| Formula | Space group | System | Method | Remark | Result | experimental value |
|---|---|---|---|---|---|---|
| MgCd3Hg3S7 | Cm | - | rSCAN | doubtful: it includes the strain energy of another functional's geometry | formation energy -0.66 eV/atom | - |
| Mg5Pd4Ni | P4/mmm | - | DFT-r2SCAN | - | lattice constant a 3.036 Å; lattice constant c 16.58 Å | - |
| YPtZnAl2 | I4mm | - | DFT (LDA) | - | density of states within about 0.4 eV of the Fermi level 0.511 states/eV per atom | - |
| BaPd2PSb | #69 | Se-on-P substitution, 1 out of 6 | DFT-PBEsol | - | density of states within about 0.4 eV of the Fermi level 0.416 states/eV per atom | - |
| NbSe2 | #194 | Si-on-Se substitution (site 2 of 2), 1 out of 32 | TM | doubtful: it includes the strain energy of another functional's geometry | substitution energy 2.65 eV | - |
| CaYPS | #160 | - | HISS | doubtful | mean electron effective mass 0.32 m_e | - |
| Sc2W2C3 | #12 | (110) slab, 9.1 Å thick film | PET-OMAD-S (machine-learned potential) | - | surface energy 2.53 J/m2 | - |
| half-Heusler NaCdAs | - | - | DFT-PBEsol | - | longitudinal speed of sound in a polycrystal 3.956 km/s; transverse speed of sound in a polycrystal 2.251 km/s; elastic Debye temperature 262.1 K | - |
| ZrSe2 | #166 | nanosheet, 3-layer slab | N12-SX | - | ionization energy 6.01 eV | ZrSe2 (P-3m1): ionisation energy 6.12 eV (single crystal, (001) face, photoemission) |
| Ti5GeSi2 | #40 | neutral antisite Ti on the Ge sublattice, 32-atom cell, μi = μi(pure element) | DFT-r2SCAN | - | formation energy 3.02 eV | - |
| CaTaPd6 | #123 | neutral Ta-site vacancy, 32-atom cell, μi = μi(pure element) | DFT-r2SCAN | doubtful | formation energy 3.62 eV | - |
| LaCoPoO6 | P312 | neutral O vacancy, 27-atom cell, from the pure elements | DFT-HSE06 | doubtful: it includes the strain energy of another functional's geometry | formation energy 1.86 eV | - |
| Mg12RhIn3 | P4/mmm | - | DFT-HSE06 | - | density of states within about 0.4 eV of the Fermi level 0.377 states/eV per atom | - |
| MnPd12Sb3 | #123 | neutral Sb-site vacancy (site 2 of 2), 32-atom cell, μi = μi(pure element) | SevenNet-l3i5 (machine-learned potential) | - | formation energy 2.37 eV | - |
| IrPt | - | (001) film, about 8 Å thick, with Rh for the outermost Ir | DFT (LDA) | - | work function 5.53 eV | - |
| Hf4VGa3 | I4/mcm | (100) surface, 10.4 Å film | HSEsol | - | density of states within about 0.2 eV of the Fermi level 0.639 states/eV per atom | - |
| Cu5Pd3Sn3 | #8 | - | DFT-HSE06 | - | density of states within about 0.4 eV of the Fermi level 0.250 states/eV per atom | - |
| Y2Pt5Cu5 | #47 | neutral H at an interstitial site, 24-atom simulation cell | DFT-HSE06 | - | density of states within about 0.4 eV of the Fermi level 0.252 states/eV per atom | - |
| Zr2N2O | #12 | (110) slab, 11.7 Å thick film | DFT-HSE06 | - | electron affinity 2.76 eV | - |
| BiAlTe3 | P21/m | (110) surface, 11.1 Å film | r2SCAN+D3(BJ)-ATM | - | theoretical band gap 1.41 eV | - |
| HfTiIr4Ga2 | Cmmm | - | PET-OMat-S (machine-learned potential) | - | shear modulus (Hill average) 86.41 GPa; Young's modulus (Hill average) 229.1 GPa; highest zone-centre vibration of the computed cell 273.3 cm⁻¹; energy of mixing from TiIr2Ga and HfIr2Ga in the I4/mmm structure 6.582 meV/atom; Poisson's ratio (Hill average) 0.326; longitudinal speed of sound in a polycrystal 4.652 km/s | - |
| Ca5Ag3 | #69 | neutral Ag self-interstitial, 32-atom simulation cell | DFT-r2SCAN | - | density of states within about 0.4 eV of the Fermi level 0.628 states/eV per atom | - |
| Au4Ag | #139 | neutral antisite Ag on the Au sublattice (next to 4 Ag and 8 Au), 25-atom simulation cell, Ag-rich chemical potentials | DFT-HSE06 | doubtful: it includes the strain energy of another functional's geometry | formation energy -0.10 eV | - |
| Cu2NiSiO5 | #12 | - | PBEsol+DMFT | - | largest lasting moment of a d shell in the paramagnet 1.888 μB; largest instantaneous moment of a d shell 1.918 μB | - |